First-principles data

Crystal	Symmetry	Case	experiment	Theory	Remark	Result
Ti2Mg	Cmcm	-	-	r2SCAN+SOC	-	heat of formation 0.19 eV/atom
Ti2Te	No. 194	-	-	r2SCAN+rVV10	-	heat of formation -0.36 eV/atom
AcRbSe2	No. 194	-	-	EV93	-	orientationally averaged electronic relative permittivity εr,∞ 4.438; long-wavelength refractive index n∞ averaged over polarisation directions 2.107; extraordinary minus ordinary refractive index -0.211
Ca2BaS3	No. 71	-	-	HSE	-	calculated minimum direct band gap 2.852 eV
PbB2Se4	No. 97	-	-	GGA-PBEsol	-	cell length a 7.421 angstrom; cell length c 5.473 angstrom; mass density 6.001 g cm⁻³; average nearest-neighbor distance 2.222 angstrom
Ga2Ir	No. 225	-	-	GGA-PBEsol	-	density of states N(E) averaged over approximately EF ± 0.2 eV 0.425 states/eV per atom; Fermi velocity averaged over the Fermi surface 8.731 10⁵ m/s; G_VRH 28.22 GPa; modulus of elasticity (Hill average) 79.71 GPa; C11 178.6 GPa; C12 138.0 GPa
ordered Sc0.5Ga0.5N	No. 164	-	-	evGW@r2SCAN	-	calculated band gap Eg 1.71 eV
CuSrLiF6	No. 149	+2.25% strain applied along the [1-100] axis	-	GGA-PBEsol	-	lowest zone-center optical phonon frequency (negative if imaginary) 82.11 cm-1
NbAgO3	No. 99	-	-	HSE	-	strong-absorption onset (α = 10 μm⁻¹) 4.188 eV; reflectivity at 589 nm 15.41 %; RI at 589 nm 2.293; optical extinction coefficient at a wavelength of 589 nm 0.000; RI at 193 nm 2.358; optical extinction coefficient at a wavelength of 193 nm 1.425
CuAg2Mo2	No. 107	+0.8% strain applied along the [001] axis	-	MACE-MPA-0 (machine-learned potential)	-	energy difference ΔE with respect to the unstrained lattice 0.349 meV/atom; uniaxial tensile stress (negative in compression) 0.890 GPa
Y2GeC	No. 166	-	-	r²SCAN	-	density of states N(E) averaged over approximately EF ± 0.2 eV 0.236 states/eV per atom; Fermi velocity averaged over the Fermi surface 7.077 10⁵ m/s
Sn2CdBeP4	No. 82	-	-	r²SCAN	doubtful	effective mass of electrons 0.25 m_0
Cu2AuHg5	No. 139	-	-	r²SCAN	-	heat of formation 0.23 eV/atom
GaMg2CsSe4	No. 121	-	-	optB86b-vdW+U	-	volume per atom 28.5 Å³ per atom
Al2Ca3As4	No. 15	(010) biaxial strain, ε = +1.2%	-	HSE	-	calculated band gap Eg 1.76 eV
BiAuOTe	No. 67	1.5 GPa	-	HSE	-	calculated band gap Eg 0.51 eV
Zn3SnTe4	No. 215	-	-	PET-OMat-S (machine-learned potential)	-	volume per atom 33.7 Å³ per atom
PoCl	No. 12	-	-	HSE06+D3(BJ)	-	lowest zone-center optical phonon frequency (negative if imaginary) 33.67 cm-1
TaAlPb2O6	No. 123	-	-	WC	-	calculated band gap Eg 1.48 eV
ScYO2S	No. 99	-	-	r²SCAN	-	mass density 3.861 g cm⁻³; average nearest-neighbor distance 2.184 angstrom; cell length a 3.820 angstrom; cell length c 5.832 angstrom; average distance from the Y site to its 4 nearest neighbors 2.287 angstrom
ordered Al0.25Ga0.75N	No. 25	-	-	HSE	-	lowest zone-center optical phonon frequency (negative if imaginary) 154.0 cm-1
ZrScAg8	P4/m	-	-	OFR2	-	heat of formation -0.14 eV/atom
chalcopyrite MgGeSb2	-	-	-	GGA-PBEsol	-	volume per atom 31.1 Å³ per atom
MgCd4O5	I-4	-2.25% uniaxial strain along [001]	-	PBEsol0+SOC	-	lowest zone-center optical phonon frequency (negative if imaginary) 86.41 cm-1
TiNbGe	No. 139	-	-	r²SCAN	without LO-TO splitting	highest optical phonon frequency at Γ 381 cm-1
La2RhGa	Amm2	-	-	HSE	-	calculated band gap Eg 0.00 eV
Nb2TaGe6	No. 21	-	-	r²SCAN	-	cell length a 4.975 angstrom; b lattice parameter 8.622 angstrom; cell length c 6.763 angstrom; mass density 9.187 g cm⁻³; average nearest-neighbor distance 2.664 angstrom
Co2SbAsSe2	No. 4	-	-	r2SCAN+rVV10	doubtful	hole effective mass (harmonic mean over directions) 0.438 m_0
ZnO	No. 160	-	ZnO (P63mc): volume 11.80 Å³/atom (diffraction)	r²SCAN	-	volume per atom 11.8 Å³ per atom
CuScMg	No. 107	-	-	PET-OMat-S (machine-learned potential)	without LO-TO splitting	highest optical phonon frequency at Γ 238 cm-1
ZnInGaTe4	I-4	-	-	DFT-LDA	-	heat of formation -0.32 eV/atom
NbBiO4	No. 13	-	NbBiO4 (P-1): band gap 3.36 eV (powder, diffuse reflectance)	TASK	-	calculated minimum direct band gap 2.943 eV